compound; space group; case; functional; remark; result; experimental value
NiPd3Cu8Si4; Immm; -; PET-OMat-S (machine-learned potential); -; highest zone-center phonon frequency of the computed cell 335.2 1/cm; -
YCuMnGe2; I-4m2; Ge_Cu×, 25-atom host supercell; r²SCAN; -; "DOS near E_F (about ±0.4 eV) 0.349 states/eV per atom; spin polarization P close to the Fermi level -26.18 %; net spin magnetic moment per cell 17.52 μ_B; largest atomic spin magnetic moment 3.580 μ_B"; -
M'-YTaO4; P2/c; Ru substituting for Ta, 1 in 4; HSE; -; "theoretical widest gap in the density of states around E_F 2.584 eV; theoretical ε(lowest unoccupied) − ε(highest occupied) 2.584 eV; net spin magnetic moment per cell 3 μ_B; largest atomic spin magnetic moment 2.057 μ_B"; YTaO4 (P2/c): optical gap = 5.1 eV (at an unstated temperature, from absorption and luminescence, on a powder)
Ir3Zn7; C2/m; -; MACE-MPA-0 (machine-learned potential); -; volume 14 Å^3/atom; -
CaZr4Zn5; P4/mmm; (101) surface plane, d_slab = 9.9 Å; AM05; -; E_vac − E_F 2.9 eV; -
TaNbAsP; Pc; neutral As vacancy (site 2 of 2), 32-atom cell; r²SCAN; -; "mean radial displacement of the defect's first coordination shell (positive outward) -0.027 angstrom; maximum change in position of a host atom 0.060 angstrom"; -
WPt5; R32; W_Pt× (next to 9 Pt and 3 W), 24-atom host supercell; SG4; -; DOS near E_F (about ±0.4 eV) 0.906 states/eV per atom; -
Hf3Ta2NbN6; P3m1; Nb_Hf× (site 2 of 3), 48-atom host supercell; r²SCAN; -; "mean radial displacement of the defect's first coordination shell (positive outward) -0.005 angstrom; maximum change in position of a host atom 0.013 angstrom"; -
Y2NCl3; Pbcn; -; r²SCAN; -; "theoretical widest gap in the density of states around E_F 4.083 eV; theoretical ε(lowest unoccupied) − ε(highest occupied) 4.083 eV"; -
IrTe6I3; R-3c; Fe_Ir, 1 out of 4; rev-vdW-DF2; -; theoretical ε(lowest unoccupied) − ε(highest occupied) 0.136 eV; -
Mg3SnSSe3; Cm; -; PET-MAD-S 1.6 (machine-learned potential); -; volume 22 Å^3/atom; -
6H-zinc sulfide; -; V_S× (site 2 of 3), supercell of 36 atoms, under zinc-rich conditions; SevenNet-l3i5 (machine-learned potential); -; energy of formation 2.3 eV; -
Si5C3; P3m1; neutral Si vacancy (site 3 of 5), 32-atom cell; r²SCAN; -; maximum change in position of a host atom 0.406 angstrom; -
MgCo; Fd-3m; neutral Co interstitial, 24-atom cell; EV93; -; "DOS near E_F (about ±0.4 eV) 0.957 states/eV per atom; spin polarization P close to the Fermi level -55.92 %; net spin magnetic moment per cell 16.12 μ_B; largest atomic spin magnetic moment 1.670 μ_B"; -
CaAg2SiSe4; I222; (100) surface plane, d_slab = 10.6 Å; r²SCAN; -; electron affinity χ 4.4 eV; -
Y2Pt8P; Cm; neutral O interstitial, 33-atom cell, from the pure elements; HSE; doubtful: it includes the strain energy of another functional's geometry; energy of formation -1.1 eV; -
BaPdP; P63/mmc; -; MACE-MPA-0 (machine-learned potential); -; frequency of the lowest Γ-point optical mode (negative values denote imaginary frequencies) 58.79 1/cm; -
CrN (chromium nitride); I4/m; W_Cr, 1 out of 12; GGA-PBEsol; -; substitution energy E_sub 0.7 eV; -
YTi2Ga2; I4/mmm; -; HISS; -; "DOS near E_F (about ±0.2 eV) 0.426 states/eV per atom; spin polarization P close to the Fermi level -13.03 %; largest atomic spin magnetic moment 1.319 μ_B"; -
Li3LaAt6; C2; V_At× (site 3 of 3), 30-atom simulation cell, with respect to the elemental phases; r2SCAN+D4; doubtful: it includes the strain energy of another functional's geometry; energy of formation 3.6 eV; -
Nb5Te4; I4/m; Ta substituting for Nb (12-fold site), 1 in 15; r²SCAN; -; "cell parameter a 10.37 angstrom; unit-cell parameter c 3.718 angstrom; doped-site bond distance d_avg, averaged over the 12 nearest neighbours 2.964 angstrom; ΔV/V (per-atom volumes) 0.020 %"; -
La2Au4AgGa3; C222; In substituting for Au (site 2 of 3), 1 in 12; HSE; -; DOS near E_F (about ±0.4 eV) 0.449 states/eV per atom; -
Ga6Al15Si2P19; Cm; near configuration; GGA-PBEsol; -; E(pair) − E(isolated defects) -0.644 eV; -
ZrRh5Al4; P4/mmm; (110) surface, 8.4 Å film; r²SCAN; -; theoretical E_gap 0.0 eV; -
BaLa2Pt; R-3m; -; GGA-PBEsol; -; "single-crystal elastic constant C13 10.56 GPa; single-crystal elastic constant C33 32.65 GPa; single-crystal elastic constant C44 6.56 GPa; ν (Hill average) 0.330; isotropic aggregate V_P 2.143 km/s; transverse elastic wave velocity in the polycrystal 1.079 km/s"; -
NbW7; P4/mmm; Hf_Nb, 1 out of 4; TM; -; DOS near E_F (about ±0.4 eV) 0.397 states/eV per atom; -
Cu4O3; I41/amd; Cl_O (site 1 of 2), 1 out of 12; r²SCAN; -; "cell parameter a 5.926 angstrom; unit-cell parameter c 9.998 angstrom; doped-site bond distance d_avg, averaged over the 4 nearest neighbours 2.158 angstrom; ΔV/V (per-atom volumes) 5.889 %"; -
Nb2IrAl3; P63/mmc; -; r²SCAN; -; "cell parameter a 5.175 angstrom; unit-cell parameter c 7.981 angstrom; ρ_calc 8.234 g/cm^3; mean nearest-neighbour distance 2.612 angstrom; Ir–neighbour distance averaged over the 6 closest atoms 2.507 angstrom"; -
CaTe3O8; C2/c; P_O (site 2 of 4), 1 out of 16; HSE; -; substitution energy E_sub 3.9 eV; -
Ga3AlBAs5; Cm; (010) surface, 3.9 Å film; mBEEF; doubtful: it includes the strain energy of another functional's geometry; γ_surf 0.5 J m⁻²; -
ScAlTa2O8; P2/m; Zn_Al, 1 out of 4; r²SCAN; doubtful; "net spin magnetic moment per cell 0.320 μ_B; largest atomic spin magnetic moment 0.019 μ_B"; -
Ni3Zn3Ga; R-3m; Hg_Ga, 1 out of 4; HSE; -; substitution energy E_sub 0.9 eV; -